DFT results

* hexagonal CaHSBr (P6_3mc), Se-on-Br substitution, sublattice concentration 1/18: r²SCAN total magnetization of the cell 1 Bohr magnetons, maximum site-projected spin moment 0.693 Bohr magnetons
* orthorhombic Sc5Ga2Te (Fmmm), neutral Te-site vacancy, 32-atom supercell: HSE06 average DOS within approximately ±0.4 eV of the Fermi level 0.750 states/eV per atom
* Co2PtNi3 (Amm2), neutral Pt vacancy, 36-atom cell, from the pure elements: r²SCAN formation enthalpy 1.81 eV
* orthorhombic Cd2HgS2Se (Cmc2_1), (1 0 0) surface plane, 6.3 Å thick film: HSE06 surface formation energy 0.36 J/m2
* orthorhombic TaIrSi (Pnma), Sc-on-Ta substitution, sublattice concentration 1/8: r²SCAN lattice parameter a 6.399 Å, b-axis lattice constant 3.811 Å, unit-cell parameter c 7.278 Å, ⟨d⟩ from the doped site to its 15 NNs 2.973 Å, atomic volume change ΔΩ/Ω_0 0.813 %
* tetragonal In3S4 (I4_1/amd), Ga-on-In substitution (6-fold site), sublattice concentration 1/12: HSE06 substitution energy E_sub 0.07 eV
* trigonal ScCuS2 (P3m1): HSE06 calculated energy gap 1.99 eV [measured: band gap = 2.05 eV (powder, diffuse reflection spectroscopy)]
* orthorhombic YAu3 (Pmmn): r2SCAN+rVV10 volume 19.5 Å3/atom
* tetragonal HfSnO4 (I4_1/amd): r²SCAN heat of formation -2.62 eV atom⁻¹
* Pb2CdSSe2 (I4mm), (110) surface, 11.9 Å film: LDA (remark: doubtful: it includes the strain energy of another functional's geometry) surface formation energy 0.26 J/m2
* tetragonal Mg3Sc4Al (P4/mmm), neutral Sc on the Al site, 32-atom supercell, referenced to the pure elements: rSCAN (remark: doubtful: it includes the strain energy of another functional's geometry) formation enthalpy 1.45 eV
* trigonal CdZn3Se2Te2 (P3m1), (11-20) surface plane, 4.2 Å thick film: HISS calculated minimum direct energy gap 3.749 eV
* monoclinic NbW2S3Te3 (Cm): rev-vdW-DF2 (remark: doubtful: it includes the strain energy of another functional's geometry) heat of formation -0.57 eV atom⁻¹
* NbRh, (001) film, about 11 Å thick, with Ta for the outermost Nb: BLYP WF 4.12 eV
* tetragonal La4CoTe2 (I4/mmm), (1 0 0) surface plane, 4.8 Å thick film: r2SCAN+rVV10 (remark: doubtful: it includes the strain energy of another functional's geometry) surface formation energy 0.78 J/m2
* trigonal LaAg3Sb2 (P-3m1), neutral La self-interstitial, 36-atom supercell, referenced to the pure elements: r²SCAN formation enthalpy 3.42 eV
* trigonal NbMoSeTe3 (P3m1), Ta-on-Nb substitution, sublattice concentration 1/4: r2SCAN+rVV10 electron spin polarization in an energy window around E_F -17.09 %, maximum site-projected spin moment 0.599 Bohr magnetons
* YScIrZn, (110) slab, thickness ≈ 10 Å, Lu substituted for the outermost Sc: optB88-vdW WF 2.88 eV
* monoclinic CaPtGe (P2_1/c), (0 0 1) surface plane, 3.5 Å thick film: r2SCAN+SOC WF 3.55 eV
* H4NCl (P-43m): vdW-DF3-opt2 calculated energy gap 5.03 eV
* cubic KYRuH6 (F-43m), Ba-on-K substitution, sublattice concentration 1/8: optB86b-vdW (remark: doubtful: the moment doesn't fit the electron count, so bands are partly filled on this k-mesh) total magnetization of the cell 0.777 Bohr magnetons, maximum site-projected spin moment 0.046 Bohr magnetons
* Pd7BiTe2 (I4/mmm), (100) surface, 8.7 Å film: r²SCAN average DOS within approximately ±0.2 eV of the Fermi level 0.464 states/eV per atom
* monoclinic InGeTe3 (P2_1/m), (0 1 0) surface plane, 4.2 Å thick film: WC average DOS within approximately ±0.2 eV of the Fermi level 0.419 states/eV per atom
* hexagonal Mg6ZnGa2 (P-62m): vdW-DF-C09 calculated energy gap 0.00 eV
* orthorhombic YFe6Ga6 (Immm), neutral Ga-site vacancy (site 3 of 3), 26-atom supercell: LDA average DOS within approximately ±0.4 eV of the Fermi level 0.662 states/eV per atom, electron spin polarization in an energy window around E_F -29.28 %, total magnetization of the cell 22.71 Bohr magnetons, maximum site-projected spin moment 2.085 Bohr magnetons
* MoWNi8 (P2/m): r²SCAN magnetic moment 0.49 Bohr magnetons per atom
* monoclinic CsInBr2 (C2/c), (0 0 1) surface plane, 13.3 Å thick film: sX-LDA calculated minimum direct energy gap 2.778 eV
* D03 Fe3Ge, Co-on-Fe substitution (next to 4 Fe and 4 Ge), sublattice concentration 1/24: r²SCAN lattice parameter a 5.752 Å, ⟨d⟩ from the doped site to its 8 NNs 2.470 Å, atomic volume change ΔΩ/Ω_0 0.005 %
* tetragonal Hf4Fe (I4/m), (1 0 0) surface plane, 7.7 Å thick film: r2SCAN+rVV10 (remark: doubtful: it includes the strain energy of another functional's geometry) surface formation energy 2.34 J/m2
* orthorhombic Cu3AsS4 (Pmn2_1), Bi-on-As substitution, sublattice concentration 1/4: r2SCAN+D3(BJ) substitution energy E_sub 0.48 eV
* La2AgSn2, (100) film, about 8 Å thick (on the ordered crystal's own axes): v2-sregTM average DOS within approximately ±0.2 eV of the Fermi level 0.772 states/eV per atom
* hexagonal Y2PtSi3 (P6/mmm), Ni-on-Pt substitution, sublattice concentration 1/4: PBEsol substitution energy E_sub 0.92 eV